DFT results

crystal & space group & case & method & remark & formation energy [eV per atom] & experiment \\
\hline
hexagonal Al3PtRh2Hf3 & P-62m, #189 & - & r²SCAN & - & -0.99 & - \\
tetragonal Na2GeMoN4 & I-4, #82 & - & PET-OMat-S (machine-learned potential) & - & -0.41 & - \\
Ni2GaSnAl & P21/m & - & HSE & doubtful: it includes the strain energy of another functional's geometry & -0.44 & - \\
tetragonal Bi5InSr2 & I4/mmm, #139 & starting from orthorhombic Fmmm & BLYP & - & -0.43 & - \\
monoclinic Sn2TaSe6 & C2/m, #12 & - & DFT-LDA & doubtful: it includes the strain energy of another functional's geometry & -0.44 & - \\
HfMn3Mg8 & P3m1 & - & GGA-PBEsol & - & 0.51 & - \\
monoclinic TiCu2Tl2Se4 & C2/m, #12 & - & r²SCAN & - & -0.68 & - \\
tetragonal GaNiSc2 & P4/mmm, #123 & - & MACE-MPA-0 (machine-learned potential) & - & -0.56 & - \\
tetragonal Fe2Zr2GeSb & I-42d, #122 & - & r²SCAN & - & -0.36 & - \\
orthorhombic AlRuLa3 & Fmmm, #69 & - & GGA-PBEsol & - & -0.27 & - \\
cubic WTl2Br6 & Fm-3m, #225 & - & SCAN & doubtful: it includes the strain energy of another functional's geometry & -0.75 & - \\
orthorhombic Bi2InTe4 & Pbam, #55 & - & OFR2 & doubtful: it includes the strain energy of another functional's geometry & -0.17 & - \\
B2 ScRh & Pm-3m & - & PET-OMat-S (machine-learned potential) & - & -1.00 & formation enthalpy = -189 kJ/mol \\
CrPt6Sb & P4/mmm & - & MACE-MPA-0 (machine-learned potential) & - & -0.20 & - \\
tetragonal In2Cu2NiPdZr2 & P-4m2, #115 & - & AM05 & doubtful: it includes the strain energy of another functional's geometry & -0.44 & - \\
orthorhombic HgZnCdMgSe4 & Pmm2, #25 & - & AM05 & - & -0.65 & - \\
Ti5Ru6Al & Immm & - & HSE & - & -1.04 & - \\
rhombohedral Al4InP4Sb & R3m, #160 & - & r²SCAN & - & -0.53 & - \\
rhombohedral H4GeNBr3 & R3, #146 & - & SevenNet-0+D3(BJ) (machine-learned potential) & - & -0.73 & - \\
orthorhombic Al4Cu2AsPSe4 & C222, #21 & - & DFT-LDA & doubtful: it includes the strain energy of another functional's geometry & -0.58 & - \\
WCo2 & C2/m & - & HSE & - & 0.61 & - \\
monoclinic Sn4SrBa & P2/m, #10 & - & DFT-LDA & doubtful: it includes the strain energy of another functional's geometry & -0.61 & - \\
Pb7STe6 & R-3m & - & PET-OMAD-S (machine-learned potential) & - & -0.39 & - \\
Ag13In3 & Amm2 & - & DFT-LDA & doubtful: it includes the strain energy of another functional's geometry & -0.01 & - \\